With r2SCAN meta-GGA, we obtain for K₂TeBr₄I₂ (space group I4/m) (in the Rb₂TeBr₄I₂ lattice) (remark: without LO-TO splitting) a highest phonon wavenumber at q = 0 (without LO–TO splitting) of 174 cm⁻¹.
With PET-MAD-S 1.6+D3(BJ) (machine-learned potential), we obtain for NOCl (nitrosyl chloride) (space group P2₁/c) (pressure: 4 GPa) (remark: without LO-TO splitting) a highest phonon wavenumber at q = 0 (without LO–TO splitting) of 2044 cm⁻¹.
With DFT (PBEsol), we obtain for Y₄GaSi₃ (space group Cm) (remark: without LO-TO splitting) a highest phonon wavenumber at q = 0 (without LO–TO splitting) of 337 cm⁻¹.
Calculations on HgSn₄S₅ (space group R3̄m) (in the PbSn₄S₅ lattice) with r2SCAN meta-GGA (remark: without LO-TO splitting) yield a highest phonon wavenumber at q = 0 (without LO–TO splitting) of 212 cm⁻¹.
Calculations on Sr₄Ir₄TlCdSi₂ (space group I4mm) with DFT (PBEsol) (remark: without LO-TO splitting) yield a highest phonon wavenumber at q = 0 (without LO–TO splitting) of 382 cm⁻¹.
With PET-MAD-S 1.6 (machine-learned potential), we obtain for ZrTaSi (space group I4/mmm) (+3% shear, axes [001] and [100]) (remark: without LO-TO splitting) a highest phonon wavenumber at q = 0 (without LO–TO splitting) of 330 cm⁻¹.
When unstrained ZnS (F-43m) is measured, the highest zone-centre phonon is 277.5 cm⁻¹ (16 K, Raman scattering). With r2SCAN meta-GGA, we obtain for 15R-ZnS (space group R3m) (-4.5% uniaxial strain along [1-100], other dimensions held) (remark: without LO-TO splitting) a highest phonon wavenumber at q = 0 (without LO–TO splitting) of 359 cm⁻¹.
Calculations on Hg₂SiGePAs₃ (space group P1) with r2SCAN meta-GGA (remark: without LO-TO splitting) yield a highest phonon wavenumber at q = 0 (without LO–TO splitting) of 431 cm⁻¹.
Calculations on BaAg₂Sn₃ (space group P6/mmm) with HSE06 hybrid DFT (remark: without LO-TO splitting) yield a highest phonon wavenumber at q = 0 (without LO–TO splitting) of 157 cm⁻¹.
With r2SCAN meta-GGA, we obtain for RuGe₂ (space group C2/m) (uniaxially strained by -0.5% along [100]) (remark: without LO-TO splitting) a highest phonon wavenumber at q = 0 (without LO–TO splitting) of 333 cm⁻¹.
With PET-OMat-S (machine-learned potential), we obtain for CsKGeCl₆ (space group F4̄3m) (remark: without LO-TO splitting) a highest phonon wavenumber at q = 0 (without LO–TO splitting) of 285 cm⁻¹.
With DFT (PBEsol), we obtain for MnCo (space group Pmma) (pressure: 8 GPa) (remark: without LO-TO splitting) a highest phonon wavenumber at q = 0 (without LO–TO splitting) of 342 cm⁻¹.
With PET-OMat-S+D3(BJ) (machine-learned potential), we obtain for PbCl₄ (lead(IV) chloride) (space group I4̄2m) (remark: without LO-TO splitting) a highest phonon wavenumber at q = 0 (without LO–TO splitting) of 315 cm⁻¹.
With DFT (PBEsol), we obtain for YHfCu2 (space group P4/mmm) (remark: without LO-TO splitting) a highest phonon wavenumber at q = 0 (without LO–TO splitting) of 166 cm⁻¹.
Calculations on α-VIr (uniaxial ε_[100] = -1.5%, ε_⊥ = 0) with DFT (PBEsol) (remark: without LO-TO splitting) yield a highest phonon wavenumber at q = 0 (without LO–TO splitting) of 353 cm⁻¹.
Experimentally, Ba2MgTeO6 (Fm-3m) has a highest zone-centre phonon of 724 cm⁻¹ (powder, Raman). With DFT (PBEsol), we obtain for double perovskite Ba₂MgTeO₆ (remark: without LO-TO splitting) a highest phonon wavenumber at q = 0 (without LO–TO splitting) of 714 cm⁻¹.
With r2SCAN meta-GGA, we obtain for Y2S2Te (space group Immm) (remark: without LO-TO splitting) a highest phonon wavenumber at q = 0 (without LO–TO splitting) of 308 cm⁻¹.
Calculations on BaCaAg₂As₂ (space group P3̄m1) ((112̄0) biaxial strain, ε_∥ = +2%, ε_⊥ = 0) with PET-MAD-S 1.6 (machine-learned potential) (remark: without LO-TO splitting) yield a highest phonon wavenumber at q = 0 (without LO–TO splitting) of 184 cm⁻¹.
Calculations on cubic MnV₂O₄ with r2SCAN meta-GGA (remark: not the ground state; doubtful: the run may have ended in a false, metastable or unconverged electronic or spin state; without LO-TO splitting) yield a highest phonon wavenumber at q = 0 (without LO–TO splitting) of 654 cm⁻¹.
Calculations on V₃AuCu (space group I4mm) with DFT (PBEsol) (remark: without LO-TO splitting) yield a highest phonon wavenumber at q = 0 (without LO–TO splitting) of 315 cm⁻¹.
Calculations on α-SnSe (space group Pnma) with r2SCAN+rVV10 (remark: without LO-TO splitting) yield a highest phonon wavenumber at q = 0 (without LO–TO splitting) of 194 cm⁻¹.
Calculations on KScO2 (space group P63/mmc) with r2SCAN meta-GGA (remark: without LO-TO splitting) yield a highest phonon wavenumber at q = 0 (without LO–TO splitting) of 614 cm⁻¹.
Experiment gives Si0.5Ge0.5 (diamond-type random alloy, Fd-3m) a highest zone-centre phonon of 490 cm⁻¹ (film, 300 K, Raman scattering). Calculations on zinc-blende Si₀.₅Ge₀.₅ (uniaxially strained by +2.4% along [001]) with PET-OMAD-S (machine-learned potential) (remark: without LO-TO splitting) yield a highest phonon wavenumber at q = 0 (without LO–TO splitting) of 401 cm⁻¹.
Calculations on pyrochlore scandium disilicate (pressure: 8 GPa) with rigid-ion Morse (force field) (remark: without LO-TO splitting) yield a highest phonon wavenumber at q = 0 (without LO–TO splitting) of 972 cm⁻¹.